{"compound": "In3As2Sb", "space_group": "No. 1", "system": "In-site Ga (Ga_In) (site 4 of 6), 1 out of 12", "method": "HSE06", "remark": "doubtful: the step to a band edge, which was taken from another method's bands, may not hold here", "theoretical gap between filled and empty levels [eV]": 0.117}
{"compound": "Ba2CdAs2", "space_group": "No. 36", "method": "PBE0", "theoretical band gap [eV]": 1.74}
{"compound": "ordered Cd0.5Zn0.5Cl2", "space_group": "No. 12", "system": "two-dimensional crystal, layer number N = 1", "method": "PBE+D3(BJ)", "cleavage energy [J/m²]": 0.20}
{"compound": "Al", "method": "PET-MAD-S 1.6 (machine-learned potential)", "volume [Å³ per atom]": 15.9, "lab value": "volume = 16.60 Å³/atom (diffraction)"}